Calculated properties

crystal; space group; system; functional; remark; result; observed
AuCu; P-6m2; -; LDA; -; "density of states within about 0.2 eV of the Fermi level 0.316 states/eV per atom; mean Fermi velocity 10.78 10⁵ m/s"; -
BaPdZn2; R-3m; +3.6% biaxial strain in the (0001) plane; HSE06; -; "density of states within about 0.2 eV of the Fermi level 0.450 states/eV per atom; mean Fermi velocity 6.440 10⁵ m/s; energy relative to the unstrained cell 24.29 meV/atom; mean in-plane stress, positive in tension 4.168 GPa"; -
NbW7; P4/mmm; -; MS2; doubtful; density of states within about 0.2 eV of the Fermi level 0.367 states/eV per atom; -
AlSi2Y2; Immm; under biaxial strain of -1% in the (001) plane; HISS; -; "density of states within about 0.2 eV of the Fermi level 0.321 states/eV per atom; energy relative to the unstrained cell 2.483 meV/atom; mean in-plane stress, positive in tension -2.038 GPa"; -
AlLiMoOs; F-43m; -; HSE06; -; density of states within about 0.2 eV of the Fermi level 0.055 states/eV per atom; -
BaIn2; Imma; +1.5% biaxial (001) strain at constant perpendicular cell length; LDA; -; density of states within about 0.2 eV of the Fermi level 0.235 states/eV per atom; -
HgSr; Pm-3m; -; PBEsol; -; "density of states within about 0.2 eV of the Fermi level 0.639 states/eV per atom; mean Fermi velocity 6.278 10⁵ m/s; shear modulus (Hill average) 19.69 GPa; Young's modulus (Hill average) 49.47 GPa; elastic constant C11 56.32 GPa; elastic constant C12 22.62 GPa"; -
HfZrTa2Si2; Cm; -; rMS-RPBEl; -; density of states within about 0.2 eV of the Fermi level 0.535 states/eV per atom; -
Co4N; Pm-3m; +2.4% biaxial strain in the (001) plane; r2SCAN+rVV10; -; "density of states within about 0.2 eV of the Fermi level 0.929 states/eV per atom; spin polarisation near the Fermi level -78.70 %; largest spin moment on one atom 2.115 μB; energy relative to the unstrained cell 16.10 meV/atom; mean in-plane stress, positive in tension 10.18 GPa"; Co4N (Pm-3m): ordered moment 1.48 μB (film, for Co, 300 K, XMCD)
ordered Ba0.5Sr0.25Ca0.25; Cmmm; -; LDA; -; density of states within about 0.2 eV of the Fermi level 1.117 states/eV per atom; -
NaCl-type lanthanum monoxide; -; +3% biaxial (001) strain at constant perpendicular cell length; HSE06; -; "density of states within about 0.2 eV of the Fermi level 0.433 states/eV per atom; mean Fermi velocity 8.484 10⁵ m/s"; -
F6MoSr; C2/m; +1.5% biaxial (100) strain at constant perpendicular cell length; PBEsol; -; "density of states within about 0.2 eV of the Fermi level 0.890 states/eV per atom; spin polarisation near the Fermi level 100 %; largest spin moment on one atom 1.645 μB; energy relative to the unstrained cell 1.787 meV/atom; mean in-plane stress, positive in tension 1.824 GPa"; -
HfSiZr; P4/nmm; lattice fixed to that of HfTiSi; HISS; -; density of states within about 0.2 eV of the Fermi level 0.394 states/eV per atom; -
AlSiTi; P3212; -; HISS; -; density of states within about 0.2 eV of the Fermi level 0.442 states/eV per atom; -
In3Ti4; P6/mmm; -; PBEsol; -; "density of states within about 0.2 eV of the Fermi level 0.537 states/eV per atom; shear modulus (Hill average) 73.95 GPa; Young's modulus (Hill average) 180.7 GPa; elastic constant C11 206.9 GPa; elastic constant C12 58.99 GPa; elastic constant C13 57.98 GPa"; -
cobalt monosulfide (CoS); F-43m; -; HSE06; -; "density of states within about 0.2 eV of the Fermi level 0.837 states/eV per atom; mean Fermi velocity 6.093 10⁵ m/s"; -
Sc2Rh4ZnGa; P4/mmm; -; optB88-vdW; -; density of states within about 0.2 eV of the Fermi level 0.318 states/eV per atom; -
L10 FePt; P4/mmm; +2% uniaxial strain along [100]; r2SCAN; -; "density of states within about 0.2 eV of the Fermi level 0.646 states/eV per atom; mean Fermi velocity 5.051 10⁵ m/s; spin polarisation near the Fermi level -59.76 %; largest spin moment on one atom 3.317 μB; energy relative to the unstrained cell 5.105 meV/atom; uniaxial stress, positive in tension 5.154 GPa"; FePt (P4/mmm): ordered moment 2.8 μB (for Fe, by neutron diffraction, on a bulk sample)
CSnYZr; P-6m2; -; BEEF-vdW; -; density of states within about 0.2 eV of the Fermi level 0.313 states/eV per atom; -
InSe2V; P-6m2; applied [0001]–[1-100] shear of +1.5%; r2SCAN; -; "density of states within about 0.2 eV of the Fermi level 0.553 states/eV per atom; mean Fermi velocity 3.573 10⁵ m/s; energy relative to the unstrained cell 0.201 meV/atom; shear stress 0.193 GPa"; -
AuLaZn2; R3m; -; r2SCAN; -; "density of states within about 0.2 eV of the Fermi level 0.868 states/eV per atom; mean Fermi velocity 3.795 10⁵ m/s; Drude plasma energy (mean over directions) 4.643 eV; Drude plasma energy (in the basal plane) 5.346 eV; Drude plasma energy (along c) 2.739 eV; resistivity times mean free path, ρλ (mean over directions) 12.47 10⁻¹⁶ Ω m²"; -
As2BiSb; R3m; -; rVV10; -; "density of states within about 0.2 eV of the Fermi level 0.176 states/eV per atom; shear modulus (Hill average) 10.98 GPa; Young's modulus (Hill average) 29.58 GPa; elastic constant C11 75.58 GPa; elastic constant C12 29.46 GPa; elastic constant C13 18.25 GPa"; -
MgSc2Hf; P4/mmm; -; PBEsol; -; "density of states within about 0.2 eV of the Fermi level 1.093 states/eV per atom; mean Fermi velocity 2.187 10⁵ m/s; shear modulus (Hill average) 36.07 GPa; Young's modulus (Hill average) 90.58 GPa; elastic constant C11 117.8 GPa; elastic constant C12 22.78 GPa"; -
N2TaTi; Pmma; lattice fixed to that of TaMoN2; optB86b-vdW; -; density of states within about 0.2 eV of the Fermi level 0.470 states/eV per atom; -
ordered PtS1.5Te0.5; P3m1; under biaxial strain of -1.5% in the (0001) plane; LDA; -; density of states within about 0.2 eV of the Fermi level 0.220 states/eV per atom; -
Ag4ScZr3; I4mm; -; AM05; -; density of states within about 0.2 eV of the Fermi level 0.644 states/eV per atom; -
Cu3Ta; Pm-3m; -; HSE12; -; "density of states within about 0.2 eV of the Fermi level 0.746 states/eV per atom; mean Fermi velocity 3.216 10⁵ m/s; elastic constant C11 122.3 GPa; elastic constant C12 170.6 GPa; elastic constant C44 49.97 GPa"; -
HfSe3TeZr; P3m1; -; N12-SX; -; density of states within about 0.2 eV of the Fermi level 0.096 states/eV per atom; -
Ga4N3As; P3m1; -1.5% uniaxial strain along [1-100]; PBEsol; -; "density of states within about 0.2 eV of the Fermi level 0.160 states/eV per atom; energy relative to the unstrained cell 1.172 meV/atom; uniaxial stress, positive in tension -2.152 GPa"; -
Ge9C; R3m; -1.6% uniaxial strain along [0001]; r2SCAN; -; "density of states within about 0.2 eV of the Fermi level 0.066 states/eV per atom; energy relative to the unstrained cell 2.982 meV/atom; uniaxial stress, positive in tension -2.883 GPa"; -
ScZrV2Sb2; I4mm; -; r2SCAN+SOC; -; density of states within about 0.2 eV of the Fermi level 0.529 states/eV per atom; -
B19 IrW; Pmma; under biaxial strain of +1.5% in the (100) plane; WC; -; "density of states within about 0.2 eV of the Fermi level 0.650 states/eV per atom; mean Fermi velocity 5.480 10⁵ m/s"; -